At the DFT-PBEsol level, CsLaCl₄ [R3̄m] (under 3 GPa) shows a unit-cell parameter a of 4.899 Å, a unit-cell parameter c of 25.55 Å, a D_calc of 3.879 g/cm³, a ⟨dNN⟩ of 2.861 Å, a d_min(Cs–first shell) of 3.231 Å and a maximum distance from Cs to its first-shell neighbors of 3.528 Å.
At the DFT-PBE level, Hg2CdTe3 [C2] (+2.4% biaxial strain in the (001) plane) shows a unit-cell parameter a of 8.126 Å, a cell parameter along the b axis of 4.983 Å, a unit-cell parameter c of 10.38 Å, a D_calc of 7.104 g/cm³, a ⟨dNN⟩ of 2.746 Å and a d_min(Hg–first shell) of 2.722 Å.
According to PBE+D3(BJ), Au₂AgIn₂ [P3m1] has a unit-cell parameter a of 3.046 Å, a unit-cell parameter c of 25.19 Å, a D_calc of 12.00 g/cm³, a ⟨dNN⟩ of 2.948 Å, a d_min(Au–first shell) of 2.848 Å and a maximum distance from Au to its first-shell neighbors of 3.067 Å.
At the DFT-r2SCAN level, Cd₂AsI [P6̄m2] shows a unit-cell parameter a of 4.166 Å, a unit-cell parameter c of 7.304 Å, a D_calc of 6.453 g/cm³, a ⟨dNN⟩ of 2.921 Å, a d_min(I–first shell) of 3.264 Å and a maximum distance from I to its first-shell neighbors of 3.264 Å.
At the DFT-PBEsol level, NiMn [Amm2] (under 15 GPa) shows a unit-cell parameter a of 3.934 Å, a cell parameter along the b axis of 2.436 Å, a unit-cell parameter c of 4.179 Å, a D_calc of 9.426 g/cm³, a ⟨dNN⟩ of 2.414 Å and a d_min(Mn–first shell) of 2.414 Å.
According to DFT-r2SCAN, SiGe [P6̄m2] has a unit-cell parameter a of 3.907 Å, a unit-cell parameter c of 6.455 Å, a D_calc of 3.920 g/cm³, a ⟨dNN⟩ of 2.382 Å, a d_min(Ge–first shell) of 2.397 Å and a maximum distance from Ge to its first-shell neighbors of 2.466 Å.
Experiment gives unstrained Ti5Ge3 (P63/mcm) a = 7.556, c = 5.223 Å (polycrystal, powder XRD). At the DFT-PBEsol level, Ti₅Ge₃ [P6₃/mcm] (uniaxial strain ∥ [0001]: -3%) shows a unit-cell parameter a of 7.528 Å, a unit-cell parameter c of 4.994 Å, a D_calc of 6.195 g/cm³, a ⟨dNN⟩ of 2.556 Å, a d_min(Ge–first shell) of 2.575 Å and a maximum distance from Ge to its first-shell neighbors of 2.994 Å.
At the rVV10 level, Zr₂S₃Se [P3m1] shows a unit-cell parameter a of 3.731 Å, a unit-cell parameter c of 11.84 Å, a D_calc of 4.159 g/cm³ and a ⟨dNN⟩ of 2.610 Å.
At the DFT-PBEsol level, AgAsO₂ [C2] (uniaxial strain ∥ [001]: +1.5%) shows a unit-cell parameter a of 9.271 Å, a cell parameter along the b axis of 4.431 Å, a unit-cell parameter c of 6.796 Å, a D_calc of 5.466 g/cm³, a ⟨dNN⟩ of 1.899 Å and a d_min(Ag–first shell) of 2.295 Å.
At the PBE+D3(BJ) level, WNb₃S₈ [P6̄m2] (+2% (0001) biaxial strain) shows a unit-cell parameter a of 3.328 Å, a unit-cell parameter c of 23.75 Å, a D_calc of 5.241 g/cm³, a ⟨dNN⟩ of 2.464 Å, a d_min(S–first shell) of 2.446 Å and a maximum distance from S to its first-shell neighbors of 2.476 Å.
According to DFT-PBEsol, CoAl₃ [Pm3̄m] (uniaxial strain ∥ [111]: +1.2%) has a unit-cell parameter a of 3.770 Å, a D_calc of 4.337 g/cm³, a ⟨dNN⟩ of 2.652 Å, a d_min(Co–first shell) of 2.652 Å, a maximum distance from Co to its first-shell neighbors of 2.679 Å and a mean transverse strain ε_trans of -0.333 %.
At the DFT-r2SCAN level, In₂Ga₂AlAs₅ [Cm] (uniaxial strain ∥ [001]: +1.5%) shows a unit-cell parameter a of 21.45 Å, a cell parameter along the b axis of 4.107 Å, a unit-cell parameter c of 5.921 Å, a D_calc of 5.105 g/cm³, a ⟨dNN⟩ of 2.491 Å and a d_min(In–first shell) of 2.610 Å.
At the DFT-r2SCAN level, ScTaZnAs [Pmmn] shows a unit-cell parameter a of 3.586 Å, a cell parameter along the b axis of 5.304 Å, a unit-cell parameter c of 7.848 Å, a D_calc of 8.147 g/cm³ and a ⟨dNN⟩ of 2.607 Å.
According to DFT-PBE, BePbAs₂ [R3m] has a unit-cell parameter a of 4.059 Å, a unit-cell parameter c of 20.29 Å, a D_calc of 6.300 g/cm³, a ⟨dNN⟩ of 2.428 Å, a d_min(Be–first shell) of 2.314 Å and a maximum distance from Be to its first-shell neighbors of 2.369 Å.
Measurements on SiO2 (P6322) find a = 5.01 Å (β-tridymite (intermediate)). Measurements on SiO2 (amorphous, fused quartz fiber) find a density of 2.2 g/cm³. According to DFT-PBEsol, silica [P6₃22] has a unit-cell parameter a of 5.056 Å, a unit-cell parameter c of 8.650 Å, a D_calc of 2.084 g/cm³, a ⟨dNN⟩ of 1.624 Å and a d_min(Si–any atom) of 1.618 Å.
Measurements on unstrained LuBi2O4Cl (P4/mmm) find a = 3.823, c = 8.856 Å (diffraction). At the DFT-PBE level, LuBi₂O₄Cl [P4/mmm] (-0.5% (001) biaxial strain) shows a unit-cell parameter a of 3.836 Å, a unit-cell parameter c of 9.069 Å, a D_calc of 8.617 g/cm³, a ⟨dNN⟩ of 2.395 Å, a d_min(Lu–first shell) of 2.340 Å and a maximum distance from Lu to its first-shell neighbors of 2.340 Å.
According to DFT-PBE, Cd₃In₂GeO₈ [Cm] (+1.5% (001) biaxial strain) has a unit-cell parameter a of 18.60 Å, a cell parameter along the b axis of 3.452 Å, a unit-cell parameter c of 6.225 Å, a D_calc of 6.428 g/cm³, a ⟨dNN⟩ of 2.068 Å and a d_min(O–first shell) of 1.784 Å.
At the DFT-PBEsol level, Ti5VO10 [Amm2] shows a unit-cell parameter a of 9.834 Å, a cell parameter along the b axis of 3.783 Å, a unit-cell parameter c of 9.707 Å, a D_calc of 4.141 g/cm³ and a ⟨dNN⟩ of 1.915 Å.
According to DFT-PBE, Al₂PSb [R3m] has a unit-cell parameter a of 4.139 Å, a unit-cell parameter c of 20.39 Å, a D_calc of 3.403 g/cm³, a ⟨dNN⟩ of 2.468 Å, a d_min(Al–first shell) of 2.390 Å and a maximum distance from Al to its first-shell neighbors of 2.677 Å.
According to PBE+D3(BJ), MoVS2Se2 [P-6m2] (+2.4% biaxial strain in the (0001) plane) has a unit-cell parameter a of 3.284 Å, a unit-cell parameter c of 12.15 Å, a D_calc of 5.401 g/cm³, a ⟨dNN⟩ of 2.455 Å, a d_min(V–first shell) of 2.479 Å and a maximum distance from V to its first-shell neighbors of 2.479 Å.
At the DFT-PBEsol level, SnSi₅C₆ [P3m1] shows a unit-cell parameter a of 3.160 Å, a unit-cell parameter c of 15.58 Å, a D_calc of 4.083 g/cm³, a ⟨dNN⟩ of 1.897 Å, a d_min(Sn–first shell) of 2.047 Å and a maximum distance from Sn to its first-shell neighbors of 2.191 Å.
According to DFT-PBE, Si₅Ge₄Sn [R3m] (+1.6% (0001) biaxial strain) has a unit-cell parameter a of 4.083 Å, a unit-cell parameter c of 49.19 Å, a D_calc of 3.856 g/cm³, a ⟨dNN⟩ of 2.439 Å, a d_min(Si–first shell) of 2.369 Å and a maximum distance from Si to its first-shell neighbors of 2.477 Å.
According to PBE+D3(BJ), GaNbS₄ [P2/m] has a unit-cell parameter a of 5.526 Å, a cell parameter along the b axis of 3.415 Å, a unit-cell parameter c of 6.187 Å, a D_calc of 4.141 g/cm³, a ⟨dNN⟩ of 2.413 Å and a β (conventional cell) of 92.44 degrees.
At the DFT-PBEsol level, Co₂AgCu₂ [C2/m] (uniaxial strain ∥ [001]: -1%) shows a unit-cell parameter a of 7.973 Å, a cell parameter along the b axis of 3.554 Å, a unit-cell parameter c of 5.785 Å, a D_calc of 9.684 g/cm³, a ⟨dNN⟩ of 2.503 Å and a d_min(Co–first shell) of 2.473 Å.